Simulation summary

* Ba2In3Ge [R-3m]: r2SCAN meta-GGA calculated VBM–CBM gap 0.00 eV
* HfTaNbC2 [Imm2]: HSE06 hybrid DFT formation energy -0.82 eV atom⁻¹
* AsSeCl [P3m1], (0001) plane strained biaxially by +3%: rVV10 min. optical phonon freq. at Γ (imag. as negative) 83.04 cm-1
* Cs2NaCdF6 [Fm-3m], (001) plane strained biaxially by +2.4%: HSE06 hybrid DFT calculated VBM–CBM gap 0.00 eV
* InAl4P5 [Imm2], +6.75% shear strain between [100] and [001]: r2SCANh calculated direct band gap 2.211 eV
* Ca2AuGa3 [Cm]: r2SCAN meta-GGA minimum first-shell distance around Ga 2.607 angstrom
* IrNiIn4 [P4/mmm]: DFT (PBEsol) formation energy -0.14 eV atom⁻¹
* HfZr3Se6Te2 [P3m1], under biaxial strain of +1.5% in the (0001) plane, other dimensions fixed: rVV10 min. optical phonon freq. at Γ (imag. as negative) 14.78 cm-1
* NbMo [Imma]: optPBE-vdW density of electronic states g(E) within roughly 0.2 eV on either side of the Fermi level 0.614 states/eV per atom, average vF 6.627 10⁵ m/s, free-carrier plasma energy averaged over all directions 7.298 eV, (ρλ)_avg over directions 7.334 10⁻¹⁶ Ω m²
* BeSeO4 [I-4]: TASK calculated VBM–CBM gap 6.37 eV
* AgRu7 [P4/mmm]: r2SCAN meta-GGA ρ_calc 12.06 g/cm^3, mean nearest-neighbour distance 2.626 angstrom, lattice constant a 2.693 angstrom, unit cell dimension c 15.48 angstrom, ⟨dNN⟩ (Ru site, 12-fold coordination) 2.693 angstrom
* ZnIn2O2Se2 [C2]: HSE06 hybrid DFT average volume per atom 21.8 Å³ per atom
* K4H2ClBr [P2/m], at 6 GPa: HSE06 hybrid DFT (remark: without LO-TO splitting) top zone-centre optical mode 828 cm-1
* LiO2 [Immm]: HSE06 hybrid DFT average volume per atom 9.4 Å³ per atom; vs experiment: LiO2 (Fm-3m): volume 8.59 Å³/atom (diffraction)
* V3Mo2 [I4/mmm], constrained to the Ti3Mo2 lattice: r2SCAN+D3(BJ) density of electronic states g(E) within roughly 0.2 eV on either side of the Fermi level 1.092 states/eV per atom
* CsCl-type RhGa: HISS (remark: without LO-TO splitting) top zone-centre optical mode 194 cm-1
* BaAgGa3 [I4mm], (001) plane strained biaxially by +1.6%: MACE-MPA-0 (machine-learned potential) strain energy 2.023 meV per atom, average in-plane stress (tensile positive) 0.849 GPa
* blue gold (AuIn2): AM05 density of electronic states g(E) within roughly 0.2 eV on either side of the Fermi level 0.347 states/eV per atom, average vF 11.55 10⁵ m/s
* Ga2Al2As3Sb [Cmm2], +2% uniaxial strain along [010]: r2SCAN meta-GGA strain energy 3.162 meV per atom, σ (uniaxial, tension positive) 2.059 GPa
* Cs2Sr2PBi [P4mm], (100) plane strained biaxially by -1.5%: DFT (PBEsol) average volume per atom 41.7 Å³ per atom
* CsHTe [P21/m]: SG4 directionally averaged hole effective mass (harmonic mean) 0.716 m_e
* MgZr3Zn2NiAl2 [Amm2]: PET-OMat-S (machine-learned potential) average volume per atom 17.5 Å³ per atom
* KBiSe2 [R3m], at a pressure of 1.5 GPa: r2SCAN meta-GGA lattice constant a 4.205 angstrom, unit cell dimension c 23.21 angstrom, ρ_calc 5.689 g/cm^3, mean nearest-neighbour distance 3.023 angstrom, minimum first-shell distance around Se 2.946 angstrom, first-shell Se bond distance (max.) 3.300 angstrom
* LuSbS [I4/mmm]: MACE-MPA-0 (machine-learned potential) (remark: without LO-TO splitting) top zone-centre optical mode 255 cm-1
* GaAsO4 [Cmmm], constrained to the AlAsO4 lattice: HSE06+BSE index of refraction at 589 nm (excitons included) 1.989
* rhombohedral BaTiO3, (11-20) plane strained biaxially by -0.8%: BEEF-vdW average volume per atom 13.4 Å³ per atom; vs experiment: unstrained BaTiO3 (R3m): volume 12.84 Å³/atom (diffraction)
* CaBi2O4 [C2/m]: CHGNet 0.3.0 (machine-learned potential) average volume per atom 17.6 Å³ per atom
* LaPt2Sn2 [I4/mmm]: DFT (PBEsol) min. optical phonon freq. at Γ (imag. as negative) 70.13 cm-1, basal-plane resistivity due to electron-phonon scattering at 300 K 12.62 uOhm cm, phonon-limited resistivity along the c axis at 300 K 37.86 uOhm cm, total EPC strength λ 0.398, electron MFP at 300 K 8.937 nm
* InMg5 [P4/mmm]: r2SCAN meta-GGA density of electronic states g(E) within roughly 0.2 eV on either side of the Fermi level 0.381 states/eV per atom, free-carrier plasma energy averaged over all directions 7.801 eV, bare in-plane plasma frequency ωp,ab 8.053 eV, ħω_p,c 7.268 eV, (ρλ)_avg over directions 9.632 10⁻¹⁶ Ω m², in-plane ρ0 × λ (⊥ c) 9.210 10⁻¹⁶ Ω m²
* Ag2SiS3 [Cc]: DFT (PBEsol) (remark: without LO-TO splitting) top zone-centre optical mode 561 cm-1
* K2InBiI5Br [P1]: DFT (PBEsol) (remark: doubtful) static dielectric constant κ 16.4
* HfNb3Ru2N6 [P3m1]: r2SCAN meta-GGA ρ_calc 9.440 g/cm^3, mean nearest-neighbour distance 2.116 angstrom, lattice constant a 3.040 angstrom, unit cell dimension c 16.34 angstrom, ⟨dNN⟩ (Ru site, 6-fold coordination) 2.259 angstrom